Calculations on Ag₃Zn₂Al (Cmmm) with PBEsol (remark: without LO-TO splitting) yield a highest-frequency Γ mode without LO–TO splitting of 246 1/cm.

Calculations on In2Al2N3Sb (Pm) (+3% biaxial strain in the (100) plane, other dimensions held) with PET-OMat-S (machine-learned potential) (remark: without LO-TO splitting) yield a highest-frequency Γ mode without LO–TO splitting of 654 1/cm.

With SOGGA, we obtain for TaNbAsP (Pc) (+1% (010) biaxial strain) (remark: without LO-TO splitting) a highest-frequency Γ mode without LO–TO splitting of 378 1/cm.

Calculations on ThTlInF₆ (P-6) with HSE06 (remark: without LO-TO splitting) yield a highest-frequency Γ mode without LO–TO splitting of 443 1/cm.

With PBEsol, we obtain for BaTiS3 (R-3c) (remark: without LO-TO splitting) a highest-frequency Γ mode without LO–TO splitting of 424 1/cm. Experiment gives BaTiS3 (hexagonal room-temperature phase, P63cm) a highest zone-centre phonon of 385 cm⁻¹ (300 K, polarized Raman).

Calculations on ZrMn2O6 (P-31m) (at 7.5 GPa) with PBEsol (remark: not the ground state; without LO-TO splitting) yield a highest-frequency Γ mode without LO–TO splitting of 787 1/cm.

Calculations on Ag7Cu (Fm-3m) with GFN1-xTB (tight binding) (remark: without LO-TO splitting) yield a highest-frequency Γ mode without LO–TO splitting of 178 1/cm.

With PBEsol, we obtain for Ta₂AuSi (P4/mmm) (remark: without LO-TO splitting) a highest-frequency Γ mode without LO–TO splitting of 380 1/cm.

With r2SCAN, we obtain for Ga₃AlPN₃ (Pm) (-0.8% uniaxial strain parallel to [100]) (remark: without LO-TO splitting) a highest-frequency Γ mode without LO–TO splitting of 650 1/cm.

With HSE06, we obtain for CsMgSbBr₆ (P312) (under an applied pressure of 1.5 GPa) (remark: without LO-TO splitting) a highest-frequency Γ mode without LO–TO splitting of 258 1/cm.

With r2SCAN, we obtain for SnSi2Ge2 (Cm) (at 1 GPa) (remark: without LO-TO splitting) a highest-frequency Γ mode without LO–TO splitting of 408 1/cm.

Calculations on Ni5SbTe2 (I4/mmm) (at 4 GPa) with r2SCAN+rVV10 (remark: without LO-TO splitting) yield a highest-frequency Γ mode without LO–TO splitting of 277 1/cm.

With PET-OMat-S (machine-learned potential), we obtain for WTiAl₁₀ (P312) (remark: without LO-TO splitting) a highest-frequency Γ mode without LO–TO splitting of 373 1/cm.

Calculations on K₂TlCl₃ (Immm) (under biaxial strain of +1.5% in the (100) plane, other dimensions fixed) with PBEsol (remark: without LO-TO splitting) yield a highest-frequency Γ mode without LO–TO splitting of 135 1/cm.

Calculations on HfAg3S4 (P-43m) with PET-OMat-S (machine-learned potential) (remark: without LO-TO splitting) yield a highest-frequency Γ mode without LO–TO splitting of 363 1/cm.

Calculations on Fr2AgGaF6 (Fm-3m) (-1.5% biaxial strain in the (111) plane) with PET-MAD-S 1.6 (machine-learned potential) (remark: without LO-TO splitting) yield a highest-frequency Γ mode without LO–TO splitting of 466 1/cm.